Calculated properties

Sr4Hf3SnO12 (P-1), Sn on Hf's site, site 1a at 0 0 0, in the growth that favours it most / r2SCAN with HSE06 band edges (remark: further charges may be stable) / formation energy (charge 0, Fermi level at VBM) 0.00 eV
CrO2 (Pnma) / r2SCAN / spin stiffness D 435 meV Å² / exchange stiffness constant Aex 11 pJ/m [experiment: CrO2 (P42/mnm): spin stiffness = 112.3 meV Å² (assuming an isotropic stiffness, from the magnetisation by Bloch's law)]
Ba2AuTeSe5 (Cmc2_1, orthorhombic) / r2SCAN+rVV10 / electric field gradient (EFG) Vzz at gold nuclei 24.1 ×10²¹ V/m² / EFG asymmetry parameter η at the Au site 0.52 / magnitude of the Au quadrupole coupling constant 319 MHz / highest Au NQR frequency 167 MHz
HfTiO4 (P-1, triclinic), Nb-on-Ti substitution / r2SCAN with HSE06 band edges / classical NMP hole-capture barrier (initial charge state 0) 4.02 eV